DFT results

stumpflite (PtSb) was studied in TM, where its E_form equals -0.41 eV per atom. In experiments on PtSb (P63/mmc), the formation enthalpy is -105 kJ/mol (298.15 K, direct synthesis calorimetry).

VRu4Ge3 (I4/mmm) was studied in DFT-LDA (remark: doubtful: it includes the strain energy of another functional's geometry), where its E_form equals -0.28 eV per atom.

Within HSE06 hybrid DFT, MgGaAlS3Se (Cm) is found to have an energy relative to the P1 ordering of 17.64 meV/atom.

Y2Mo2O7 pyrochlore (+2% biaxial strain in the (001) plane, other dimensions held) was studied in r2SCAN meta-GGA, where its magnetization M equals 0.36 μ_B/atom.